First-principles data

Q: What does RPBE give for the (111) surface of Ni3Si (Pm-3m) (4.0 Å film) (remark: doubtful: it includes the strain energy of another functional's geometry)?
A: The surface energy is 1.78 J/m².

Task: estimate the PBEsol result for tetragonal tantalum tetratelluride (TaTe4) (P4/mcc).
Answer: volume 28.5 Å³ per atom
Measurements on TaTe4 (P4cc) find a volume of 28.89 Å³/atom (diffraction).

Task: estimate the rSCAN result for a neutral native Ge interstitial (Ge_{i}) in monoclinic SnSi4C3Ge2 (Cm) (30-site supercell, all Δμ = 0 relative to the elemental phases) (remark: doubtful: it includes the strain energy of another functional's geometry).
Answer: defect formation energy 1.72 eV

Q: What does EAM (force field) give for monoclinic ordered W0.6Mo0.4 (C2/m)?
A: The volume is 15.9 Å³ per atom.

Task: estimate the PBE result for a neutral O vacancy (VO) (site 4 of 4) in monoclinic TaNbO5 (P21/m) (28-atom supercell).
Answer: mean outward shift of the defect site's first shell of neighbours 0.394 Å and largest shift of a host atom 0.415 Å

Q: What does PBE give for hexagonal Mg2AuAgZn2 (P-6m2)?
A: The lattice constant a is 4.533 Å and the lattice constant c is 5.910 Å.

Task: estimate the PET-OMat-S (machine-learned potential) result for monoclinic Ni3Ga4 (C2/m).
Answer: shear modulus (Hill average) 31.01 GPa, Young's modulus (Hill average) 84.30 GPa, Poisson's ratio (Hill average) 0.359, longitudinal speed of sound in a polycrystal 4.371 km/s, transverse speed of sound in a polycrystal 2.049 km/s and elastic Debye temperature 280.9 K

Task: estimate the HSE06@PBE result for the (11-20) surface of rhombohedral ordered ZnS0.5Te0.5 (R3m) (6.1 Å thick layer).
Answer: ionization potential 6.06 eV

Q: What does SevenNet-0 (machine-learned potential) give for a neutral Ge-on-Si antisite (site 1 of 3) in Ge3Si (P3m1) (36-atom cell, Ge-rich)?
A: The defect formation energy is -0.01 eV.

Q: What does HSE06 give for SnSi3 (R3m)?
A: The computed band gap is 0.72 eV.

Task: estimate the PBE0@PBE result for cubic ordered Ba0.5Sr0.5ZrO3 (Fm-3m).
Answer: computed band gap 5.78 eV

Task: estimate the PBEsol result for the (001) surface of SnS2 (Fd-3m) (10.4 Å film).
Answer: computed smallest direct gap 0.847 eV
In the lab, bulk SnS2 (P-3m1) shows a smallest direct gap of 2.88 eV (optical measurement).

Q: What does PBEsol give for A15 Mo3Pt (Pm-3n)?
A: The density of states within about 0.4 eV of the Fermi level is 0.981 states/eV per atom.

Q: What does PBE0@PBE give for monoclinic ordered As2S1.5Se1.5 (Cm)?
A: The computed band gap is 1.87 eV.
In the lab, As2S1.5Se1.5 (amorphous) shows an optical gap of 2.0 eV.

Q: What does LDA give for the (100) surface of orthorhombic zinc germanium nitride (5.4 Å thick layer)?
A: The electron affinity is 4.37 eV.

Q: What does r2SCAN give for Si3Ge2Sn (Cm)?
A: The volume is 23.2 Å³ per atom.

Q: What does HSE06 give for the (001) surface of B1 cadmium sulfide (5.4 Å thick layer)?
A: The electron affinity is 3.94 eV.
Experiment gives CdS (P63mc) an electron affinity of 4.5 eV.

Q: What does r2SCAN+rVV10 give for the (110) surface of indium antimonide-I (11.7 Å thick layer)?
A: The electron affinity is 4.01 eV.
When it is measured, the electron affinity is 4.59 eV (single crystal, (110) face, photoelectric threshold minus gap).

Q: What does HSE06@PBE give for the (11-20) surface of GaAlBAs3 (P3m1) (3.8 Å film)?
A: The ionization potential is 5.91 eV.

Q: What does PBEsol give for tetragonal tin monoxide (remark: doubtful: it includes the strain energy of another functional's geometry)?
A: The energy of formation is -1.34 eV per atom.
When it is measured, the formation enthalpy is -68.4 kcal/mol (single crystal, 298 K).

Task: estimate the HSE06@PBE result for an isolated sheet of monoclinic ordered W0.5Mo0.5STe (Cm) (1 monolayer).
Answer: ionization potential 5.16 eV

Q: What does rev-vdW-DF2 give for hexagonal ordered W0.25Mo0.75SeTe (P-6m2)?
A: The shear modulus (Hill average) is 33.16 GPa, the Young's modulus (Hill average) is 79.83 GPa, the elastic constant C11 is 149.0 GPa, the elastic constant C12 is 33.92 GPa and the elastic constant C13 is 12.92 GPa.

Q: What does PBE give for Ni-site Li (Li_{Ni}) in orthorhombic VPtNi (Imm2) (dopant: Li, 11.1%)?
A: The density of states within about 0.4 eV of the Fermi level is 0.838 states/eV per atom.

Task: estimate the r2SCAN result for trigonal ordered Mg0.5Cd0.5Te (P3m1).
Answer: computed band gap 1.84 eV